Simulation summary

Formula & Space group & Case & measured & Method & Remark & Result \\
\hline
orthorhombic Cu3SbSe3 & Pnma, no. 62 & - & optical gap 0.95 eV (roughly, from a Tauc plot for an indirect gap, at room temperature, by optical absorption, on a powder) & r2SCAN+rVV10, corrected for spin-orbit coupling & - & computed band gap 0.66 eV \\
vacancy-ordered double perovskite rubidium hexabromotellurate(IV) & Fm-3m, no. 225 & - & - & vdW-DF3-opt2 & - & volume 33.8 Å³/atom \\
scheelite-type lithium gadolinium tetrafluoride & - & - & - & r²SCAN & in its own antiferromagnetic order & magnetic moment 0.00 μB/atom \\
trigonal TlAgSe2 & P-31m, no. 162 & - & a = 9.7, c = 8.25 Å (298 K) & OFR2 & - & lattice constant a 10.192 Å; lattice constant c 7.335 Å \\
monoclinic LuCd4O(BO3)3 & Cm, no. 8 & structure from r2SCAN relaxation & - & B3LYP & - & computed band gap 4.08 eV \\
K2S & Fm-3m & - & formation enthalpy -380.6 kJ/mol (powder, 298.15 K, National Bureau of Standards selected value from evaluated thermochemical measurements) & MS2 & - & formation energy -1.17 eV/atom \\
matlockite-type strontium chloride fluoride & P4/nmm, no. 129 & - & a = 4.126, c = 6.958 Å & HSE06 & - & lattice constant a 4.139 Å; lattice constant c 7.008 Å \\
orthorhombic CsCdAuS2 & Cmme, no. 67 & - & a = 6.583, b = 14.055, c = 6.037 Å (diffraction, on the paper's own axes) & BLYP & - & lattice constant a 7.151 Å; lattice constant b 14.455 Å; lattice constant c 6.454 Å \\
scheelite-type barium tungsten oxide & - & - & - & r2SCANh & - & computed band gap 6.17 eV \\
Na2Ti3O7 & P21/m & - & volume 12.16 Å³/atom (diffraction) & AM05 & - & volume 12.1 Å³/atom \\
spinel ZnCr2Se4 & - & - & ordered moment 3 μB (for Cr, 4.2 K) & vdW-DF-cx & - & spin moment of Cr 2.81 μB \\
Fe2BP3O12 & P63/m & - & - & r2SCAN0 & - & computed least direct gap 5.69 eV \\
dolerophanite (copper(II) oxysulfate) & - & - & volume 11.94 Å³/atom (diffraction) & vdW-DF2 & - & volume 13.0 Å³/atom \\
orthorhombic CeNiC2 & Amm2, no. 38 & - & - & r2SCAN+D3 & - & bulk modulus 145 GPa \\
wolframite-type magnesium wolframate & - & structure from r2SCAN relaxation & band gap 4.06 eV (wolframite, monoclinic) & HISS & - & computed band gap 5.64 eV \\
orthorhombic BaZnF4 (barium zinc fluoride) & Cmc2_1, no. 36 & - & - & r2SCAN0, Reuss's bound, as under hydrostatic pressure & - & bulk modulus 60 GPa \\
tetragonal RuIn3 & P4_2/mnm, no. 136 & - & - & PBE+D3 & - & volume 22.4 Å³/atom \\
cubic Ru2VGe & Fm-3m, no. 225 & - & - & r2SCANh & - & lattice constant a 5.971 Å \\
L12 LiAl3 & - & - & - & SCAN & - & volume 15.9 Å³/atom \\
CsYHgSe3 & Cmcm & - & - & BEEF-vdW & - & formation energy -1.22 eV/atom \\
α-BaZn2As2 & Pnma & on the r2SCAN structure & BaZn2As2 (tetragonal ThCr2Si2-type (beta), I4/mmm): band gap 0.23 eV (ceramic, four-probe dc conductivity) & r2SCAN0 & - & computed band gap 1.59 eV \\
tetragonal AgAlTe2 (silver aluminum ditelluride) & I-42d, no. 122 & - & volume 29.31 Å³/atom (diffraction) & PBE+D3 & - & volume 30.0 Å³/atom \\
B1 samarium(II) telluride & - & 4f electrons treated as valence & - & HSE06 & - & spin moment of Sm 5.93 μB \\
cubic Ti4Ni2O & Fd-3m, no. 227 & - & - & rVV10 & - & magnetic moment 0.12 μB/atom \\